- rock-salt indium nitride [Fm-3m, #225]: LDA Voigt–Reuss–Hill shear modulus 108.4 GPa, Hill Young's modulus E_H 272.0 GPa, E − E_WZ 133.1 meV atom⁻¹, isotropic Poisson ratio (VRH) 0.255, longitudinal wave speed c_L in a polycrystal 6.204 km s⁻¹, polycrystalline shear wave velocity 3.560 km s⁻¹
- CuPt-ordered InGaAs2: SevenNet-0+D3(BJ) (machine-learned potential) Voigt–Reuss–Hill shear modulus 18.57 GPa, Hill Young's modulus E_H 50.10 GPa, elastic constant C11 83.38 GPa, elastic constant C12 42.57 GPa, elastic constant C13 38.91 GPa, elastic constant C33 90.44 GPa
- V4Ni4GaSi3 [P-43m, #215]: MACE-MPA-0 (machine-learned potential) Voigt–Reuss–Hill shear modulus 58.60 GPa, Hill Young's modulus E_H 155.8 GPa, elastic constant C11 214.9 GPa, elastic constant C12 120.7 GPa, elastic constant C44 67.80 GPa, isotropic Poisson ratio (VRH) 0.329
- HfZrSnS6 [P3m1, #156]: PET-OMAD-S+D3(BJ) (machine-learned potential) Voigt–Reuss–Hill shear modulus 30.66 GPa, Hill Young's modulus E_H 75.66 GPa, elastic constant C11 138.1 GPa, elastic constant C12 32.16 GPa, elastic constant C13 18.36 GPa, elastic constant C33 56.15 GPa
- RuCuAl4 [P4/mmm]: MACE-MPA-0 (machine-learned potential) Voigt–Reuss–Hill shear modulus 64.09 GPa, Hill Young's modulus E_H 162.8 GPa, elastic constant C11 227.1 GPa, elastic constant C12 44.16 GPa, elastic constant C13 59.45 GPa, elastic constant C33 290.6 GPa
- NiPdGeSi [Pm, #6]: PET-OMat-S (machine-learned potential) Voigt–Reuss–Hill shear modulus 53.23 GPa, Hill Young's modulus E_H 141.4 GPa
- FeNi2 [I4/mmm, #139]: SevenNet-0 (machine-learned potential) Voigt–Reuss–Hill shear modulus 44.58 GPa, Hill Young's modulus E_H 119.2 GPa, elastic constant C11 189.0 GPa, elastic constant C12 59.97 GPa, elastic constant C13 108.5 GPa, elastic constant C33 176.7 GPa
- MoTi2N3 [P-3m1]: PET-MAD-S 1.6 (machine-learned potential) Voigt–Reuss–Hill shear modulus 135.0 GPa, Hill Young's modulus E_H 347.3 GPa, elastic constant C11 438.3 GPa, elastic constant C12 157.8 GPa, elastic constant C13 214.2 GPa, elastic constant C33 385.1 GPa
- In2GaSbAs2 [P3m1, #156]: PET-MAD-S 1.6 (machine-learned potential) Voigt–Reuss–Hill shear modulus 25.22 GPa, Hill Young's modulus E_H 65.13 GPa, elastic constant C11 88.54 GPa, elastic constant C12 33.95 GPa, elastic constant C13 30.48 GPa, elastic constant C33 101.0 GPa
- HfZrSn2O8 [P-4m2, #115]: PBEsol Voigt–Reuss–Hill shear modulus 42.42 GPa, Hill Young's modulus E_H 117.7 GPa, elastic constant C11 314.0 GPa, elastic constant C12 94.11 GPa, elastic constant C13 133.6 GPa
- CdBeSSe [P3m1, #156]: PET-MAD-S 1.6+D3(BJ) (machine-learned potential) Voigt–Reuss–Hill shear modulus 25.13 GPa, Hill Young's modulus E_H 66.67 GPa, elastic constant C11 85.56 GPa, elastic constant C12 44.00 GPa, elastic constant C13 43.66 GPa, elastic constant C33 164.0 GPa
- Hf4SiC [Imma]: PET-OMAD-S (machine-learned potential) Voigt–Reuss–Hill shear modulus 34.81 GPa, Hill Young's modulus E_H 93.52 GPa, isotropic Poisson ratio (VRH) 0.343, longitudinal wave speed c_L in a polycrystal 3.614 km s⁻¹, polycrystalline shear wave velocity 1.765 km s⁻¹, elastic-constant Debye temperature T_D 222.5 K
- HgBrI [P-4m2, #115]: PET-OMAD-S+D3(BJ) (machine-learned potential) Voigt–Reuss–Hill shear modulus 5.76 GPa, Hill Young's modulus E_H 15.82 GPa, elastic constant C11 36.93 GPa, elastic constant C12 11.95 GPa, elastic constant C13 18.21 GPa, elastic constant C33 20.99 GPa
- Al2NP [P3m1, #156]: PET-OMAD-S (machine-learned potential) Voigt–Reuss–Hill shear modulus 46.00 GPa, Hill Young's modulus E_H 121.0 GPa, elastic constant C11 162.2 GPa, elastic constant C12 74.68 GPa, elastic constant C13 65.97 GPa, elastic constant C33 264.6 GPa
- Pd [Fm-3m]: PET-MAD-S 1.6 (machine-learned potential) Voigt–Reuss–Hill shear modulus 39.28 GPa, Hill Young's modulus E_H 109.6 GPa, elastic constant C11 199.1 GPa, elastic constant C12 161.8 GPa, elastic constant C44 64.27 GPa [experiment: shear modulus 43 GPa (polycrystal), Young's modulus 112 GPa (in tension), C11 227 GPa (cubic, single crystal, 298 K, adiabatic), C12 171 GPa (fcc, single crystal), C44 71.7 GPa (single crystal, 300 K, adiabatic)]
- TaB2 [P63/mmc]: r2SCAN+rVV10 Voigt–Reuss–Hill shear modulus 248.9 GPa, Hill Young's modulus E_H 584.1 GPa, elastic constant C11 594.8 GPa, elastic constant C12 128.2 GPa, elastic constant C13 144.2 GPa, elastic constant C33 666.1 GPa [experiment: TaB2 (P6/mmm): shear modulus 228 GPa (powder), Young's modulus 550 GPa]
- CoIr3Si4 [Pm, #6]: PET-OMat-S (machine-learned potential) Voigt–Reuss–Hill shear modulus 94.03 GPa, Hill Young's modulus E_H 244.8 GPa, isotropic Poisson ratio (VRH) 0.302, longitudinal wave speed c_L in a polycrystal 5.425 km s⁻¹, polycrystalline shear wave velocity 2.891 km s⁻¹, elastic-constant Debye temperature T_D 400.9 K
- diaspore (HAlO2) [Pnma, #62]: PBE Voigt–Reuss–Hill shear modulus 110.1 GPa, Hill Young's modulus E_H 262.3 GPa, isotropic Poisson ratio (VRH) 0.192, longitudinal wave speed c_L in a polycrystal 9.376 km s⁻¹, polycrystalline shear wave velocity 5.792 km s⁻¹ [experiment: shear modulus 117.2 GPa (by Brillouin spectroscopy, on a single crystal); HAlO2 (Pmn21): longitudinal speed of sound 10.04 km/s (single crystal, 295 K, Brillouin scattering), transverse speed of sound 6.41 km/s (single crystal, 295 K, Brillouin scattering)]
- NbW [Pm-3m, #221]: PET-OMat-S (machine-learned potential) Voigt–Reuss–Hill shear modulus 56.06 GPa, Hill Young's modulus E_H 155.4 GPa, elastic constant C11 334.1 GPa, elastic constant C12 172.7 GPa, elastic constant C44 43.76 GPa, isotropic Poisson ratio (VRH) 0.386
- In2YAl3N6 [Cm, #8]: SevenNet-0 (machine-learned potential) Voigt–Reuss–Hill shear modulus 64.23 GPa, Hill Young's modulus E_H 168.2 GPa
- Al2GeSiO7 [Cm, #8]: MACE-MPA-0 (machine-learned potential) Voigt–Reuss–Hill shear modulus 79.06 GPa, Hill Young's modulus E_H 203.8 GPa, isotropic Poisson ratio (VRH) 0.289, longitudinal wave speed c_L in a polycrystal 8.445 km s⁻¹, polycrystalline shear wave velocity 4.601 km s⁻¹, elastic-constant Debye temperature T_D 691.7 K
- TaTi3Si4 [Pmmm]: PET-OMAD-S (machine-learned potential) Voigt–Reuss–Hill shear modulus 49.56 GPa, Hill Young's modulus E_H 133.1 GPa, isotropic Poisson ratio (VRH) 0.343, longitudinal wave speed c_L in a polycrystal 5.772 km s⁻¹, polycrystalline shear wave velocity 2.821 km s⁻¹, elastic-constant Debye temperature T_D 386.3 K
- TaNb3As2N2 [Pmm2, #25]: PET-OMat-S (machine-learned potential) Voigt–Reuss–Hill shear modulus 117.1 GPa, Hill Young's modulus E_H 298.3 GPa, isotropic Poisson ratio (VRH) 0.273, longitudinal wave speed c_L in a polycrystal 6.392 km s⁻¹, polycrystalline shear wave velocity 3.571 km s⁻¹, elastic-constant Debye temperature T_D 486.4 K
- Sn2GeSi5 [R3m]: GFN1-xTB (tight binding) Voigt–Reuss–Hill shear modulus 28.41 GPa, Hill Young's modulus E_H 75.04 GPa
- In2GaAl2Sb5 [R3m, #160]: PBE (remark: doubtful) Voigt–Reuss–Hill shear modulus 22.06 GPa, Hill Young's modulus E_H 56.44 GPa, elastic constant C11 73.35 GPa, elastic constant C12 31.83 GPa, elastic constant C13 22.05 GPa, elastic constant C33 85.12 GPa
- AlBNSb [P-6m2, #187]: PBE+D3(BJ) (remark: doubtful) Voigt–Reuss–Hill shear modulus 42.91 GPa, Hill Young's modulus E_H 108.1 GPa, elastic constant C11 332.4 GPa, elastic constant C12 151.1 GPa, elastic constant C13 11.99 GPa, elastic constant C33 35.13 GPa
- ZrTiV2N4 [P2/m]: MACE-MPA-0 (machine-learned potential) Voigt–Reuss–Hill shear modulus 109.6 GPa, Hill Young's modulus E_H 286.1 GPa, isotropic Poisson ratio (VRH) 0.305, longitudinal wave speed c_L in a polycrystal 7.848 km s⁻¹, polycrystalline shear wave velocity 4.159 km s⁻¹, elastic-constant Debye temperature T_D 648.3 K
- aluminum nitride [Fm-3m, #225]: LDA Voigt–Reuss–Hill shear modulus 242.8 GPa, Hill Young's modulus E_H 559.1 GPa, elastic constant C11 466.8 GPa, elastic constant C12 167.8 GPa, elastic constant C44 336.0 GPa [experiment: AlN (P63mc): shear modulus 127 GPa (ceramic, hot pressed, 1% porosity); AlN (phase not stated): Young's modulus 310 GPa (ceramic, liquid-phase sintered)]
- Ga3YN4 [P-43m, #215]: GFN1-xTB (tight binding) Voigt–Reuss–Hill shear modulus 29.34 GPa, Hill Young's modulus E_H 78.63 GPa, elastic constant C11 130.3 GPa, elastic constant C12 57.81 GPa, elastic constant C44 25.47 GPa, isotropic Poisson ratio (VRH) 0.340
- BaAl2HfO6 [P4/mmm, #123]: MACE-MPA-0+D3(BJ) (machine-learned potential) Voigt–Reuss–Hill shear modulus 95.93 GPa, Hill Young's modulus E_H 245.7 GPa, elastic constant C11 285.6 GPa, elastic constant C12 174.3 GPa, elastic constant C13 109.1 GPa, elastic constant C33 323.0 GPa
- Hf3TiC4 [Cmmm, #65]: MACE-MPA-0 (machine-learned potential) Voigt–Reuss–Hill shear modulus 196.8 GPa, Hill Young's modulus E_H 473.7 GPa, isotropic Poisson ratio (VRH) 0.204, longitudinal wave speed c_L in a polycrystal 6.980 km s⁻¹, polycrystalline shear wave velocity 4.257 km s⁻¹, elastic-constant Debye temperature T_D 610.2 K
- Hg2Zn2S3Se [P3m1, #156]: PBEsol (remark: doubtful) Voigt–Reuss–Hill shear modulus 18.79 GPa, Hill Young's modulus E_H 51.27 GPa, elastic constant C11 83.09 GPa, elastic constant C12 50.07 GPa, elastic constant C13 46.75 GPa, elastic constant C33 120.4 GPa